Computed values

When V substituting for Ta in Mn2Ta2O7 in C2/m (1 in 6) is calculated with r²SCAN50 (remark: not the ground state), the computed widest gap near the Fermi level is 6.899 eV, the computed gap between filled and empty levels is 6.899 eV, the net spin moment of the cell is 30 μB and the largest spin moment on one atom is 4.480 μB.
When a neutral Te vacancy (site 1 of 6) in Cd3Hg2ZnTe6 in P1 (36-atom cell) is calculated with DFT (r2SCAN), the computed widest gap near the Fermi level is 1.058 eV and the computed gap between filled and empty levels is 1.058 eV.
In experiments on undoped BeO (wurtzite, P63mc), the band gap is 10.6 eV. When substitutional S on the O site (S_{O}) in zincblende beryllium oxide (sublattice concentration 1/27) is calculated with DD-RSH-CAM, the computed widest gap near the Fermi level is 9.025 eV and the computed gap between filled and empty levels is 9.025 eV.
When substitutional Al on the Hg site (Al_{Hg}) in rhombohedral ordered Hg0.2Zn0.8Se0.2Te0.8 in #160 (sublattice concentration 1/4) is calculated with hybrid DFT (HSE06), the computed widest gap near the Fermi level is 1.088 eV and the computed gap between filled and empty levels is 0.000 eV.
When rhombohedral Zn2Cd5S4Se3 in #160 is calculated with HSE12, the computed widest gap near the Fermi level is 1.856 eV and the computed gap between filled and empty levels is 1.856 eV.
We ran hybrid DFT (HSE06) on substitutional Se on the N site (Se_{N}) (site 4 of 6) in triclinic MoSrN3 in #1 (sublattice concentration 1/18) and found that its computed widest gap near the Fermi level is 0.559 eV and its computed gap between filled and empty levels is 0.000 eV.
We ran DFT (r2SCAN) on a neutral As antisite on the Sb site (As_{Sb}) (site 2 of 2) in monoclinic Ga7PAs4Sb2 in #5 (calculated in a cell of 28 atoms) and found that its computed widest gap near the Fermi level is 0.537 eV and its computed gap between filled and empty levels is 0.537 eV.
We ran DFT (r2SCAN) on KHTe in P1 (remark: doubtful) and found that its computed widest gap near the Fermi level is 0.471 eV and its computed gap between filled and empty levels is 0.471 eV.